Computed values

## Ga₇AlSb₈ [Pmm2, #25]
MS0 results
calculated widest gap near the Fermi level: 0.271 eV
calculated gap between filled and empty levels: 0.271 eV

## AgCd2AlTe4 [I-42m], Bi substituting for Te, 1 in 16
DFT-LDA results
calculated widest gap near the Fermi level: 0.447 eV
calculated gap between filled and empty levels: 0.000 eV

## Rb₂ZrCl₄Br₂ [C2/m, #12], indium incorporated on the zirconium sublattice, substituted fraction x = 1/4
r²SCAN results
calculated widest gap near the Fermi level: 3.455 eV
calculated gap between filled and empty levels: 0.000 eV
experiment: undoped Rb2ZrCl4Br2 (alloy, Fm-3m): optical gap 3.78 eV (optical band gap)

## orthorhombic silver aluminum oxide, rhodium incorporated on the silver sublattice, substituted fraction x = 1/8
HSE results
remark: doubtful
calculated widest gap near the Fermi level: 1.007 eV
experiment: undoped AgAlO2 (Pna21): band gap 2.95 eV (powder)

## YAP (yttrium orthoaluminate), arsenic incorporated on the aluminum sublattice, substituted fraction x = 1/8
HISS results
calculated widest gap near the Fermi level: 5.470 eV
calculated gap between filled and empty levels: 5.470 eV

## Na₃InCl₆ [R-3, #148]
AK13 results
calculated widest gap near the Fermi level: 5.034 eV
calculated gap between filled and empty levels: 5.034 eV

## sodium calcium pyrophosphate [P-1, #2], silicon incorporated on the phosphorus sublattice (site 2 of 2), substituted fraction x = 1/8
r²SCAN results
calculated widest gap near the Fermi level: 5.339 eV
calculated gap between filled and empty levels: 0.380 eV

## Ba₃NiO₄ [R-3c, #167], hydrogen incorporated on the oxygen sublattice (next to 1 Ni), substituted fraction x = 1/16
DD-PBE0 results
calculated widest gap near the Fermi level: 2.643 eV
calculated gap between filled and empty levels: 2.643 eV
net spin moment of the cell: 7 μB
largest spin moment on one atom: 1.464 μB

## Ga₇SeN₈ [Cm, #8], far configuration
r²SCAN results
calculated widest gap near the Fermi level: 1.056 eV
calculated gap between filled and empty levels: 1.056 eV

## Pb6S2Se3Te [Pm]
MS2 results
calculated widest gap near the Fermi level: 0.375 eV
calculated gap between filled and empty levels: 0.375 eV

## ScInGaN₃ [C2, #5], neutral nitrogen vacancy defect (site 3 of 3), calculated in a cell of 36 atoms
r²SCAN results
calculated widest gap near the Fermi level: 1.260 eV
calculated gap between filled and empty levels: 0.000 eV

## BiSeO [I4/mmm, #139]
MS0 results
calculated widest gap near the Fermi level: 0.665 eV
calculated gap between filled and empty levels: 0.665 eV